Within HSE06, InS [R3m, No. 160] is found to have a computed direct band gap of 1.76 eV and a computed SOC-corrected band gap of 1.07 eV. Experiment gives InS (Pnnm) a band gap of 1.9 eV (single crystal, 300 K, optical measurements). Experiment gives InS (orthorhombic, Pnnm) a smallest direct gap of 2.58 eV (single crystal, 10 K, optical absorption). Within r2SCAN+rVV10, Tl3La2ScTe6 [C2/m, No. 12] is found to have a mean atomic volume of 35 A^3/atom. Na3PuBr6 [R3, No. 146] was studied in r2SCAN+rVV10, where its magnetization M equals 0.5 μB/atom. CoPdSb4 [P2/m] was studied in r²SCAN, where its average atomic basin volume of cobalt from Bader analysis equals 13.6 Å^3, its average atomic basin volume of palladium from Bader analysis equals 19.7 Å^3 and its average atomic basin volume of antimony from Bader analysis equals 24.6 Å^3.